DFT results

Crystal; Space group; Case; Theory; Remark; Result; lab value
ScNiAl2 (010); Cmcm; -; RPA, on RPBE's structures; -; "RPA adsorption energy of H -0.45 eV; adsorption energy of CO in the random phase approximation -1.36 eV; RPA adsorption energy of H relative to that of CO 0.91 eV"; -
TaVW (101); Imma; -; r2SCAN; -; E_surf 3.6 J/m^2; -
NbNi6Te2; I4mm; compare: mixture; RPBE against the same mixture relaxed again; -; RPBE energy relative to the mixture of competing phases 38 meV/atom; -
Ti4BN2 (001); P-1; -; r2SCAN; -; H2 adsorption energy ΔE_ads in the molecular state from r2SCAN -0.16 eV; -
La8GaAl7O24 (11-20); R-3; against: InP; r2SCAN; about 1.0 eV less on a face of like energy; "ionisation energy I at the semilocal level 6.77 eV; electron affinity at the semilocal level 2.17 eV"; -
La4Ni3Ir; Pmm2; -; r2SCAN; -; incompressibility 63 GPa; -
CoNi3Si8; Pm-3m; dilute Rh solute; r2SCAN; -; "solution energy of Rh relative to its pure element -1.76 eV; solution energy of Rh at the solubility limit -0.04 eV; change in supercell volume due to one Rh atom 8.4 Å³"; -
HfIrSn; P-62m; -; r2SCAN; -; "shear modulus G 72 GPa; Young's modulus 190 GPa"; -
Zr8Al32C32O; P3m1; ISPIN = 1; r2SCAN; -; "density 3.86 g/cc; cohesive energy per atom 5.96 eV per atom; DOS(E_F) 0.243 per eV per atom"; -
ZrVGe (001); P4/nmm; -; r2SCAN; -; E_surf 2.1 J/m^2; -
Mn2Mo3O8; P63mc; -; HSE06; -; "theoretical lowest direct bandgap 2.46 eV; bandgap calculated with spin–orbit coupling (SOC) 2.41 eV"; -
DyTl3 (100); Pm-3m; -; r2SCAN; -; E_surf 0.7 J/m^2; -
Ag8In7TcTe8Se8 (100); C2; -; r²SCAN+rVV10; -; E_surf 0.4 J/m^2; -
Ag8Zn4Sc3MoF28; Pm; -; r2SCAN; -; "shear modulus G 22 GPa; Young's modulus 59 GPa"; -
Ta6W; R-3; -; PBEsol; -; enthalpy of formation 0.0 eV per atom; -
MgCu2-type ScFe2 (311); -; -; r2SCAN; -; E_surf 2.0 J/m^2; -
MgGa2SnN4 (110); Pmn21; -; r2SCAN; -; E_surf 1.6 J/m^2; -
BaAg2GeTe4 (010); I222; -; r2SCAN; -; E_surf 0.2 J/m^2; -
Ca8Pt7GeF48; R-3; -; r²SCAN0; -; enthalpy of formation -2.8 eV per atom; -
Nb3WMo; C2/m; (20-1) surface; r2SCAN; on (20−1), with the saddle 0.28 eV below the gas; dissociative adsorption barrier of gas-phase H2 (r2SCAN) 0 eV; -
C15 LaMg2 (111); -; -; r2SCAN; -; E_surf 0.9 J/m^2; -
YZnAsO (103); P4/nmm; -; r2SCAN; may be polar; E_surf 0.9 J/m^2; -
Np2NiIr3; R-3m; -; r2SCAN; -; enthalpy of formation -0.7 eV per atom; -
Na2HgTe2; Ibam; -; HSE06; -; theoretical lowest direct bandgap 1.64 eV; -
Pt6ZnSb; Fm-3m; -; r2SCAN; -; "density 18.02 g/cc; cohesive energy per atom 5.05 eV per atom; DOS(E_F) 0.60 per eV per atom"; -
Li2PbGeS4; I-42m; -; an optimally tuned hybrid (PBE-based); -; "tuned short-range exact-exchange mixing parameter 27.1 %; mean-square spread of the Wannier orbital chosen for optimal tuning 3.52 Å²"; -
SrMg8Hg3Zn4S16; I-4m2; (100) surface; r2SCAN; -; E_surf 0.5 J/m^2; -
B2 scandium antimonide; -; ISPIN = 1; r2SCAN; -; mean atomic volume 24 Å³ per atom; ScSb (Fm-3m): volume 25.05 Å³/atom (diffraction)
GaTa4Se8; F-43m; -; r2SCAN; -; "density 8.32 g/cc; signed distance to the hull of all other phases (positive above) 6 meV/atom; cohesive energy per atom 5.10 eV per atom; DOS(E_F) 0.56 per eV per atom"; -
Tl3TaSe2S2; Fmm2; -; r²SCAN+rVV10, without spin-orbit coupling, over all directions; -; CBM effective mass 0.89 mₑ; -
TiVAl2; P4/mmm; -; r2SCAN; -; magnetic moment per atom 0.0 μB/atom; -
KNO2; P21/c; -; r2SCAN; -; mean atomic volume 18 Å³ per atom; KNO2 (Cm): volume 18.41 Å³/atom (diffraction)